First-principles data

DFT (r2SCAN) predicts that NiCoRu4Ta2 (P4/mmm, #123) has a mean atomic volume of 14 A^3/atom.
DFT (r2SCAN) predicts that 36H-SiC ((0001)-plane biaxial strain: +1%) has a mean atomic volume of 11 A^3/atom. Experiment gives unstrained SiC (P3m1) a volume of 10.33 Å³/atom (diffraction).
DFT (PBEsol) predicts that Ti2VSiC4 (P3m1, #156) has a mean atomic volume of 12 A^3/atom.
DFT (PBEsol) predicts that Ti2Gd2O7 (C2/m, #12) has a ΔE_f of -3.4 eV/atom. Experimentally, Ti2Gd2O7 (Fd-3m) has a formation enthalpy of -3823 kJ/mol, or -3.602 eV/atom (high-temperature oxide melt solution calorimetry).
DFT (PBEsol) predicts that Ta8Ru3Cu (P4/mmm) has a density of states within about 0.4 eV of the Fermi energy of 0.751 states/eV per atom, a VRH shear modulus G of 60.65 GPa, a Hill-averaged Young's modulus of 167.9 GPa, a single-crystal elastic constant C11 of 295.3 GPa, a single-crystal elastic constant C12 of 267.1 GPa and a single-crystal elastic constant C13 of 182.3 GPa.
HSE06+D3(BJ) gives NdTe3 (Cmcm) a calculated bandgap of 0.0 eV.
PET-OMat-S (machine-learned potential) predicts that SnAg4SiS6 (Cm, #8) has a bulk modulus B_0 of 49 GPa.
DFT (r2SCAN) gives TlSrO6Br (P312, #149) a bulk modulus B_0 of 86 GPa.